Crystal, Space group, Case, Theory, Remark, Magnetic moment per atom [μ_B/atom], experimental value
TiCrN2, P4/mmm, "(110) surface, 4.2 Å film", DFT (r2SCAN), -, 0.7, -
CsCl-type MnPd (110) surface, -, film thickness 13.0 Å, LDA (VWN), not the ground state, 2.2, -
CdMnO₂, Cm, -, DFT-PBE, -, 1.2, -
L11 NiCu, -, -, BLYP, -, 0.0, -
EuAu5, P6/mmm, -, DFT-PBEsol, -, 1.2, "net moment 1.17 μB/atom (at 2 K, by magnetisation measurements, on a single crystal)"
Co3Ge2, P-6m2, "(11-20) surface, 5.8 Å film", DFT-PBEsol, -, 0.5, -
tetrataenite (NiFe), -, "(110) surface plane, film thickness 10.5 Å", DFT (r2SCAN), -, 1.8, -
CoCu (11-20) surface, R-3m, film thickness 6.1 Å, DFT-PBEsol, -, 0.8, -
Fe₂NiO₃, -, "thin (001)-oriented layer, ≈13 Å thick, Fe → Cu substitution at the outermost Fe sites", DFT-PBE, -, 1.1, -
CrSbS3, P3m1, "sheet, 2 layers", rev-vdW-DF2, -, 0.6, -
CrMn₃Te₄ (10-10) surface, P-3m1, film thickness 3.6 Å, DFT-PBE, not the ground state, 2.0, -
TiRuO₄, -, "thin (010)-oriented layer, thickness ≈ 13 Å, indexed as {110} in the underlying tetragonal cell, Se substituted for the outermost O", DFT-PBEsol, -, 0.1, -
Fe, -, "thin (111)-oriented layer, around 7 Å in thickness", LDA (VWN), -, 2.2, -
O3-type NaCrS₂ (11-20) surface, -, film thickness 8.8 Å, DFT (LDA), -, 0.8, -
Ti₂FeCo₂Ga, Cmcm, -, DFT (LDA), -, 0.3, -
MnZnF2Cl2, Cmmm, "(100) surface, 13.6 Å film", PBEsol+U, -, 0.8, -